DFT results

In experiments on BN (hexagonal (h-BN), P63/mmc), the smallest direct gap is 6.45 eV (film, doped, 300 K, photocurrent excitation spectroscopy). Calculations on h-BN (under biaxial strain of +2.4% in the (0001) plane) with GW (G0W0 from PBE) yield a calculated smallest direct gap of 4.936 eV.
Calculations on MgTe3 (P-421m) (-1% biaxial strain in the (001) plane) with GGA-PBE yield a calculated smallest direct gap of 0.666 eV.